First-principles data

## Ga₃AlAs₂P₂ (P1), substitutional germanium impurity at the gallium site (site 3 of 3), 1 in 12
PET-OMat-S (machine-learned potential) results
ΔE_sub: 1.0 eV

## Li₄AlTaO₆ (Amm2), (010) facet, 15.5 Å film
vdW-DF-C09 results
E_vac − E_CBM: 2.0 eV

## K2TaAsO6 (Fm-3m)
DFT-PBE results
cell volume per atom: 12 Å3/atom

## tetradymite-type Bi₂SeTe₂
DFT (LDA) results
computed energy gap: 0.2 eV
experiment: band gap 0.28 eV (kawazulite, rhombohedral tetradymite-type, 295 K, infrared transmission)

## AuBe (P213), (001) surface, 11.6 Å film
DFT-PBEsol results
average nearest-neighbor distance: 2.396 Å
film thickness t from the outermost nuclear positions: 9.941 Å
separation of the closest pair of atoms: 2.311 Å

## VW₂Ge₆ (C2/m)
DFT-PBEsol results
formation energy: -0.1 eV per atom

## ordered InAs₀.₂Sb₀.₈ (I-4m2)
PET-MAD-S 1.6 (machine-learned potential) results
lowest zone-centre optic mode frequency (negative when imaginary): 37.57 cm⁻¹

## ordered GeS₀.₅Se₀.₅ (Pm), substitutional arsenic impurity at the selenium site (site 2 of 3), 25% As
DFT (r2SCAN) results
computed largest gap near EF: 0.765 eV
computed gap between the highest occupied and lowest unoccupied levels: 0.000 eV
experiment: undoped GeS0.5Se0.5 (alloy, Pnma): band gap 1.28 eV (optical absorption)

## Ge₂Si₃C₃Sn₂ (P3m1)
DFT-PBEsol results
lattice parameter a: 3.587 Å
lattice parameter c: 14.90 Å

## NiCuAl2 (P4/mmm), (110) surface, 6.2 Å film
DFT-PBE results
surface formation energy: 1.3 J/m2

## Li2AgCl3 (Immm), (010) surface, 13.1 Å film
hybrid DFT (HSE06) results
computed energy gap: 4.4 eV

## wurtzite CdS (P63mc)
DFT-PBEsol results
lattice parameter a: 4.124 Å
lattice parameter c: 6.710 Å
volumetric mass density: 4.855 g/cm3
average nearest-neighbor distance: 2.521 Å
separation of the closest pair of atoms: 2.521 Å
experiment: a = 4.135, c = 6.749 Å (wurtzite, from (10-10) surface unit mesh, LEED intensity analysis), density 4.9 g/cm³ (greenockite, 298 K, specific gravity)

## In₂AlPAs₂ (P3m1)
DFT-PBE results
computed largest gap near EF: 0.357 eV
computed gap between the highest occupied and lowest unoccupied levels: 0.357 eV

## ordered PtTe₀.₅S₁.₅, free-standing 2D crystal
HSE06@PBE results
valence band maximum below the vacuum level: 6.0 eV

## Y₂Sc₃AlN₆ (Pmmm)
PET-OMat-S (machine-learned potential) results
cell volume per atom: 12 Å3/atom

## wurtzite CdTe (P6₃mc)
DFT-PBE results
lattice parameter a: 4.676 Å
lattice parameter c: 7.665 Å
volumetric mass density: 5.492 g/cm3
average nearest-neighbor distance: 2.866 Å
separation of the closest pair of atoms: 2.866 Å
experiment: a = 4.572 Å (wurtzite), density 5.9 g/cm³ (wurtzite, 300 K)

## cubic Ag₂O (Pn-3m), (111) facet, 5.4 Å film
DFT-PBEsol results
average nearest-neighbor distance: 2.046 Å
film thickness t from the outermost nuclear positions: 4.179 Å
separation of the closest pair of atoms: 2.018 Å

## ZrSSe (C2/m), substitutional phosphorus impurity at the sulfur site, 1 in 12
DFT (LDA) results
ΔE_sub: 2.5 eV

## In5GaSb3As3 (Cm)
DFT (r2SCAN) results
cell volume per atom: 31 Å3/atom

## Cu₆ZnGe (P-6m2), neutral copper vacancy (site 1 of 2), 24-atom cell
DFT-PBEsol results
average nearest-neighbor outward relaxation at the defect site: -0.026 Å
maximum displacement of a host atom from its unrelaxed position: 0.062 Å

## GeSe2 (I-42d), Cl substituting for Se, 1 in 16
DFT-PBE results
ΔE_sub: 0.2 eV

## Ni2GeSi (P21), (100) surface, 14.0 Å film
DFT-PBE results
surface formation energy: 0.5 J/m2

## Zr₂AlC MAX phase (P6₃/mmc), neutral carbon vacancy, 32-atom cell
LAK results
DOS within ~0.4 eV of EF: 0.381 states/eV per atom

## NbSSe (R3m)
DFT (LDA) results
DOS within ~0.2 eV of EF: 0.890 states/eV per atom
⟨vF⟩: 2.316 10⁵ m/s

## In₃Ga₂P₃As₂ (Imm2)
DFT-PBE results
G_VRH: 33.62 GPa
isotropic Young's modulus in the Voigt–Reuss–Hill (VRH) scheme: 84.91 GPa

## Ti₅Se₄ (I4/m)
DFT (r2SCAN) results
DOS within ~0.4 eV of EF: 0.706 states/eV per atom

## CrB, (001)-oriented film, about 7 Å thick, with W for the outermost Cr
DFT (r2SCAN) results
remark: doubtful
E_vac − EF: 4.3 eV

## Ti₂CN (R-3m), (10-10) facet, 5.2 Å film
PW91 results
DOS within ~0.2 eV of EF: 0.631 states/eV per atom

## In₂GaAlO₆ (R3), substitutional mercury impurity at the gallium site, 1 in 4
PBE+D3(BJ) results
net spin magnetisation per cell: 1 Bohr magnetons
largest local magnetic moment (spin contribution): 0.120 Bohr magnetons

## SnP, (100)-oriented film, about 12 Å thick, with In for the outermost Sn
rev-vdW-DF2 results
E_vac − EF: 4.8 eV

## ScInAlN₃ (P3m1)
PET-MAD-S 1.6 (machine-learned potential) results
cell volume per atom: 11 Å3/atom

## gray As (R-3m), free-standing 2D crystal, 1 layer
DFT (LDA) results
E_vac − E_CBM: 3.8 eV